Crystal  Space group  Case  Theory  Result  observed
GdLu3O6  R3  -  r²SCAN  volume per atom 14.0 Å³ per atom  -
intermetallic TaMo  Cmmm  -  the Boltzmann equation for a metal (on r2SCAN's electron-phonon coupling, with PBEsol's spin-orbit correction)  electron MFP at 300 K (r²SCAN, incl. SOC correction if any) 13.5 nm; intrinsic (phonon-limited) resistivity ρ at 300 K 7.20 uOhm cm; line resistivity at 8 nm linewidth and 300 K (square cross-section, r2SCAN with any spin-orbit coupling correction) 14.0 uOhm cm; Drude relaxation time at 300 K (r2SCAN, with any spin-orbit correction) 16.9 fs; resistivity anisotropy ρ_max/ρ_min (r2SCAN, with any spin-orbit correction) 1.78; phonon-limited resistivity at 300 K along the most conductive direction (r2SCAN, with any spin-orbit correction) 5.71 uOhm cm  -
TlAlSe3 (thallium aluminum selenide)  Cc  -  HSE06  theoretical energy gap 1.42 eV  -
NaLaSn2(P2S6)2  P1  -  r²SCAN  D_calc 3.23 g/cc; formation energy with respect to competing phases 5 meV atom⁻¹; cohesive energy (E_coh) 3.80 eV per atom  -
MgAg2SiTe4  I-42m  -  r²SCAN  volume per atom 31.3 Å³ per atom  -
KZn4ScO6  R-3m  -  r²SCAN  E_form -2.09 eV per atom  -
ordered Na0.5Li0.5Au2  F-43m  -  r²SCAN  D_calc 11.54 g/cc; formation energy with respect to competing phases 44 meV atom⁻¹; cohesive energy (E_coh) 3.07 eV per atom; total DOS at the Fermi energy 0.27 per eV per atom  -
LiBrO3  Pnma  -  HSE06  theoretical smallest valence-to-conduction band separation at the same k-point 6.07 eV; theoretical SOC-corrected band gap 5.77 eV  -
CoNiSi4 (cobalt nickel silicide)  P4/mmm  -  r²SCAN  net magnetic moment μ 0.00 μB/atom  -
HfTi2O6  P42/mnm  -  r²SCAN  net magnetic moment μ 0.00 μB/atom  -
intermetallic Sc4ZrAu5  C2/m  (110) surface plane  r²SCAN  E_surf 1.31 J m-2  -
BOF  Pbca  (001) surface plane  r²SCAN  IP 10.88 eV  -
Li2O2 (lithium oxide)  P-62m  -  HSE06  theoretical energy gap 4.23 eV  Li2O2 (P63/mmc): optical gap 3.0 eV (powder, 295 K, UV/Vis diffuse reflectance)
La2Ti2O5S2  I4/mmm  gap: HSE06, wavelength: 589, thickness: 500  r2SCAN with independent particles and HSE06's gap  polarization-dependent absorption edge shift 0.04 eV; optical absorption coefficient α at 589 nm 0.09 per μm; theoretical maximum solar cell efficiency for a film 500 nm thick 7.4 %; ion-clamped dielectric constant within the independent-particle approximation (IPA) 5.71  -
GaAlO3 (gallium aluminum oxide)  R-3  -  DD-RSH-CAM with spin-orbit coupling  theoretical energy gap 7.66 eV  GaAlO3 (alloy, R-3c): band gap 6.45 eV (film, XPS energy-loss onset)
ordered Ga0.5Al0.5Te  R3m  temperature: 600, bands: hse06, carriers: electrons, doping: 19  r2SCAN's bands fitted to HSE06's (with spin-orbit coupling)  SOC-included HSE06 gap of the input bands 0.86 eV  -